DFT results

Li₂SiTe₃ (P31m) was studied in WC, where its calculated band gap equals 0.0 eV.
Ag₃AuZn (P1) was studied in hybrid DFT (HSE06), where its density of states within about 0.4 eV of the Fermi level equals 0.222 states/eV per atom.
Cr3C2 (Cmcm) was studied in DFT (r2SCAN), where its longest distance from Cr to its first shell of neighbours equals 2.136 Å.
WNb₅C₃N₃ (P3m1) was studied in PET-OMat-S (machine-learned potential), where its formation energy equals -0.6 eV per atom.
InF₃ (R-3c) (-1% (0001) biaxial strain) was studied in DFT-PBEsol (remark: doubtful: the pseudopotential, basis or grid may have caused an error), where its volume equals 15 Å³ per atom. Experiment gives unstrained InF3 (R-3c) a volume of 15.19 Å³/atom (diffraction).
Sc₄SbS₂ (Cmcm) (-4.5% (001) biaxial strain, out-of-plane dimension fixed) was studied in DFT-PBEsol, where its density of states within about 0.4 eV of the Fermi level equals 0.538 states/eV per atom, its energy relative to the unstrained cell equals 57.81 meV/atom and its mean in-plane stress, positive in tension equals -11.51 GPa.
Within PET-OMat-S (machine-learned potential), Bi₄In₂CuPd (P3m1) is found to have an elastic constant C44 of 6.74 GPa, a Poisson's ratio (Hill average) of 0.417, a longitudinal speed of sound in a polycrystal of 2.577 km/s, a transverse speed of sound in a polycrystal of 0.972 km/s and an elastic Debye temperature of 108.7 K.
Pb₂HgMgAs₄ (I-4) (+1% (001) biaxial strain, out-of-plane dimension fixed) was studied in TM, where its energy relative to the unstrained cell equals 1.815 meV/atom and its mean in-plane stress, positive in tension equals 0.992 GPa.
Within DFT-PBEsol, Cu₂Fe (Fmmm) (+0.75% (001) biaxial strain) (remark: not the ground state) is found to have a longest distance from Cu to its first shell of neighbours of 2.552 Å and a strain normal to the (001) plane of -1.014 %.
Within hybrid DFT (HSE06), Co₃AlSc₂ (R-3m) (at the lattice parameters of Sc₂FeCo₃) (remark: doubtful: the k-mesh, or the interpolation on it, may be too coarse) is found to have an elastic constant C11 of 111.5 GPa, an elastic constant C12 of 161.5 GPa, an elastic constant C13 of 117.7 GPa, an elastic constant C33 of 114.5 GPa and an elastic constant C44 of 14.76 GPa.
Within r2SCAN-L, GaPt (R-3m) is found to have a density of states within about 0.2 eV of the Fermi level of 0.338 states/eV per atom and a mean Fermi velocity of 8.872 10⁵ m/s.
Within hybrid DFT (HSE06), BiInSr₂O₂Te₃ (Cm) is found to have a calculated smallest direct gap of 1.159 eV.